DFT results

With DFT-PBEsol, we obtain for monoclinic Ag2SiSe3 in P2_1/c, No. 14 a vt (polycrystal) of 1.585 km s⁻¹ and a θD from elastic constants of 185.4 K.

Calculations on LiYPtSi in F-43m with DFT-PBEsol (remark: without LO-TO splitting) yield an ω_max(Γ) of 353 cm^-1.

Calculations on tetragonal Bi2O2Se in I4/mmm, No. 139 with DFT-PBEsol yield an incompressibility of 88 GPa.

Calculations on Mg4RhCu3 in P4/mmm with PET-MAD-S 1.6 (machine-learned potential) (remark: without LO-TO splitting) yield an ω_max(Γ) of 316 cm^-1.

Calculations on rhombohedral GeSb2STe3 in R3m, No. 160 with DFT-r2SCAN (remark: doubtful: the gap is so narrow that the bands may be inverted) yield an effective mass of electrons of 0.17 m_e.

With DFT-PBEsol, we obtain for Y2Sc2O in P4/mmm an incompressibility of 74 GPa.

Calculations on tetragonal Mg4Nb2Pd3Au3 in I4/mmm, No. 139 with PET-OMat-S (machine-learned potential) yield a formation energy per atom of -0.49 eV/atom.

Calculations on cubic Sr3BaO4 in Pm-3m, No. 221 with DFT-PBEsol yield a lowest ω_opt(Γ) (< 0 if imaginary) of 77.76 cm^-1, a κl,avg (300 K) of 3.518 W/m·K and a direction-averaged lattice contribution to the thermal conductivity at 300 K with every element isotopically pure of 3.522 W/m·K.

With r²SCAN+SOC, we obtain for Pd2InHf in Cmmm a mean density of states in a window of roughly ±0.4 eV centred on EF of 0.453 states/eV per atom.

With DFT-r2SCAN, we obtain for monoclinic Cu2GeS3 (-0.8% [001] uniaxial strain) (remark: without LO-TO splitting) an ω_max(Γ) of 399 cm^-1.

Calculations on SnGeSi in C2/m with PET-OMat-S (machine-learned potential) yield a κl,avg (300 K) of 21.27 W/m·K and a direction-averaged lattice contribution to the thermal conductivity at 300 K with every element isotopically pure of 22.90 W/m·K.

With DFT-r2SCAN, we obtain for trigonal MgZn5S4Se2 in P3m1, No. 156 a lowest ω_opt(Γ) (< 0 if imaginary) of 33.56 cm^-1, a κl,avg (300 K) of 13.05 W/m·K, a lattice thermal conductivity perpendicular to the c axis at 300 K of 15.01 W/m·K and a direction-averaged lattice contribution to the thermal conductivity at 300 K with every element isotopically pure of 13.67 W/m·K.

Calculations on rhombohedral SrBa3S4 in R-3m, No. 166 with DFT (LDA) yield a directionally averaged hole effective mass (harmonic mean) of 0.499 m_e.

With DFT-r2SCAN, we obtain for rhombohedral LiMoCl6 in R-3, No. 148 a formation energy per atom of -1.26 eV/atom.

Calculations on monoclinic LuWN3 in P2_1/m, No. 11 with DFT-r2SCAN yield an incompressibility of 88 GPa.

With DFT-r2SCAN, we obtain for rhombohedral YCd2NbO6 in R3, No. 146 a lowest ω_opt(Γ) (< 0 if imaginary) of 79.94 cm^-1, an average high-frequency dielectric constant of 4.753, a static refractive index n(0) averaged over directions of 2.180 and a birefringence (ne − no) of -0.074.

With DFT-r2SCAN, we obtain for RbK2P in Fm-3m a lowest ω_opt(Γ) (< 0 if imaginary) of 75.35 cm^-1.

Calculations on tetragonal Pd2Cu2InSn in I4mm, No. 107 with HISS yield a mean atomic volume of 16.7 Å³/atom.

With rVV10, we obtain for monoclinic RbTaOBr4 in C2, No. 5 a formation energy per atom of -1.85 eV/atom.

Calculations on orthorhombic Sc4CuAgGa6 in Fmm2, No. 42 with DFT-r2SCAN yield a mean bond length at the Ag site for 3-fold coordination of 2.527 angstrom.

With PET-MAD-S 1.6 (machine-learned potential), we obtain for tetragonal CsRbInGaO4 in I-4, No. 82 (at 9 GPa) a mean atomic volume of 16.4 Å³/atom.

Calculations on tetragonal BaCaLa2Au in P4/mmm, No. 123 with DFT-r2SCAN yield a computed E_gap of 0.00 eV.

Calculations on orthorhombic Mo2WAl9 in Fmmm, No. 69 with PBEsol+DMFT yield a highest long-lived on-site d-electron moment in the paramagnetic (PM) phase of 0.252 μ_B, a max. instantaneous d moment of 1.741 μ_B and a ratio of the quasiparticle effective mass to the band mass of 1.170.

With DFT-HSE06, we obtain for orthorhombic Cr3VCN in Imm2, No. 44 a mean atomic volume of 9.4 Å³/atom.

Calculations on monoclinic Ca2Zn4S2TeSe3 in C2, No. 5 with DFT-r2SCAN yield a lowest ω_opt(Γ) (< 0 if imaginary) of 51.48 cm^-1, an average high-frequency dielectric constant of 5.468 and a static refractive index n(0) averaged over directions of 2.338.

Calculations on rhombohedral Zn5SSe4 in R3m, No. 160 ((11-20) biaxial strain, ε = +1.2%) with DFT-HSE06 yield a computed E_gap of 2.39 eV. In experiments on ZnS0.2Se0.8 (P63mc), the band gap is 2.84 eV (nanostructure, UV-vis absorption edge).

Calculations on tetragonal LuIrSi3 in I4mm, No. 107 with PET-OMat-S (machine-learned potential) (remark: without LO-TO splitting) yield an ω_max(Γ) of 429 cm^-1.

Calculations on rhombohedral Pb3Sn2S4Se in R3m, No. 160 ((0001) biaxial strain, ε = -1.6%) with DFT (LDA) yield a strain energy of 3.593 meV per atom and a mean in-plane stress σ∥ (positive = tensile) of -1.442 GPa.

Calculations on Y3PS2 in P-3m1 with DFT-r2SCAN yield a ρph(300 K) in the ab plane of 20.62 micro-ohm cm, a phonon-limited electrical resistivity ρc at 300 K of 19.79 micro-ohm cm, an electron-phonon coupling constant λ of 0.456 and an electron mean free path at 300 K of 6.838 nm.

With DFT-PBEsol, we obtain for rhombohedral Pt4SiP in R-3m, No. 166 (remark: without LO-TO splitting) an ω_max(Γ) of 354 cm^-1.

With PET-OMAD-S (machine-learned potential), we obtain for monoclinic MgWO4 a mean atomic volume of 11.0 Å³/atom. In the lab, MgWO4 (P2/c) shows a volume of 11.00 Å³/atom (diffraction).

Calculations on tetragonal ScZnAsO in P4/nmm, No. 129 with PET-MAD-S 1.6 (machine-learned potential) yield a lowest ω_opt(Γ) (< 0 if imaginary) of 25.68 cm^-1.